Experimentally, ZrO2 (P21/c) has a volume of 11.74 Å³/atom (diffraction). At the r²SCAN level, rutile-type zirconia shows a cell volume per atom of 12.9 Å^3/atom.